rSCAN gives diamond-cubic germanium (#227) a Hill-averaged shear modulus G_H of 54.54 GPa, a modulus of elasticity (Hill average) of 130.6 GPa, a stiffness matrix element C11 of 125.9 GPa, a stiffness matrix element C12 of 44.74 GPa and a stiffness matrix element C44 of 66.49 GPa. Experimentally, it has a shear modulus of 53 GPa, a Young's modulus of 132 GPa, a C11 of 128.53 GPa (single crystal, 293 K, high purity), a C12 of 48.3 GPa (single crystal, 298 K, adiabatic) and a C44 of 68.3 GPa (single crystal, 300 K).
MACE-MPA-0+D3(BJ) (machine-learned potential) gives rhombohedral GaSc₄N₅ (#166) a Hill-averaged shear modulus G_H of 146.1 GPa, a modulus of elasticity (Hill average) of 358.2 GPa, a stiffness matrix element C11 of 433.6 GPa, a stiffness matrix element C12 of 123.5 GPa, a stiffness matrix element C13 of 99.83 GPa and a stiffness matrix element C33 of 448.5 GPa.
MACE-MPA-0 (machine-learned potential) predicts that LuTaO4 (Cmmm) has a Hill-averaged shear modulus G_H of 84.24 GPa and a modulus of elasticity (Hill average) of 218.9 GPa.
PET-OMat-S (machine-learned potential) predicts that tetragonal AlLi₂PTe (#123) has a Hill-averaged shear modulus G_H of 21.94 GPa, a modulus of elasticity (Hill average) of 56.07 GPa, a stiffness matrix element C11 of 93.76 GPa, a stiffness matrix element C12 of 70.04 GPa, a stiffness matrix element C13 of 7.86 GPa and a stiffness matrix element C33 of 57.99 GPa.
MACE-MPA-0 (machine-learned potential) gives rhombohedral AlSc₅N₆ (#146) (remark: doubtful) a Hill-averaged shear modulus G_H of 71.59 GPa, a modulus of elasticity (Hill average) of 186.9 GPa, a stiffness matrix element C11 of 225.8 GPa, a stiffness matrix element C12 of 147.5 GPa, a stiffness matrix element C13 of 108.1 GPa and a stiffness matrix element C33 of 263.4 GPa.
PET-OMAD-S (machine-learned potential) predicts that monoclinic IrTiHf₂Si₄ (#6) has a Hill-averaged shear modulus G_H of 59.27 GPa, a modulus of elasticity (Hill average) of 157.4 GPa, a ν_H of 0.328, a polycrystalline longitudinal elastic wave velocity v_l of 4.915 km/s, a transverse acoustic velocity v_T in polycrystalline form of 2.486 km/s and a Θ_D (elastic) of 333.8 K.
PBE+D3 gives zinc-blende CdTe (F-43m) a Hill-averaged shear modulus G_H of 10.05 GPa, a modulus of elasticity (Hill average) of 27.36 GPa, a stiffness matrix element C44 of 14.71 GPa, a transverse acoustic velocity v_T in polycrystalline form of 1.334 km/s and a Θ_D (elastic) of 136.4 K. Experiment gives it a shear modulus of 14 GPa (polycrystal, 298 K), a Young's modulus of 36.52 GPa (cubic), a C44 of 20.18 GPa (single crystal, 300 K), a transverse speed of sound of 1.7 km/s (zincblende, 300 K) and a Debye temperature of 162 K.
GGA-PBEsol predicts that marcasite-type ruthenium diarsenide (#58) has a Hill-averaged shear modulus G_H of 114.9 GPa, a modulus of elasticity (Hill average) of 281.4 GPa, a ν_H of 0.224, a polycrystalline longitudinal elastic wave velocity v_l of 6.209 km/s and a transverse acoustic velocity v_T in polycrystalline form of 3.703 km/s.
MACE-MPA-0 (machine-learned potential) gives Mg5HgO6 (C2/m) a Hill-averaged shear modulus G_H of 68.78 GPa and a modulus of elasticity (Hill average) of 177.2 GPa.
GGA-PBEsol predicts that orthorhombic NbTaSb₂ (#44) (remark: doubtful) has a Hill-averaged shear modulus G_H of 52.82 GPa, a modulus of elasticity (Hill average) of 141.0 GPa, a ν_H of 0.335, a polycrystalline longitudinal elastic wave velocity v_l of 4.530 km/s, a transverse acoustic velocity v_T in polycrystalline form of 2.256 km/s and a Θ_D (elastic) of 274.5 K.
PBE+D3(BJ) gives monoclinic InCuI₄ (#10) (remark: doubtful) a Hill-averaged shear modulus G_H of 7.91 GPa, a modulus of elasticity (Hill average) of 21.03 GPa and a ν_H of 0.330.
MACE-MPA-0 (machine-learned potential) predicts that rhombohedral Sn₂ZnCdO₆ (#146) has a Hill-averaged shear modulus G_H of 35.57 GPa, a modulus of elasticity (Hill average) of 97.73 GPa, a stiffness matrix element C11 of 248.1 GPa, a stiffness matrix element C12 of 124.5 GPa, a stiffness matrix element C13 of 74.94 GPa and a stiffness matrix element C33 of 162.1 GPa.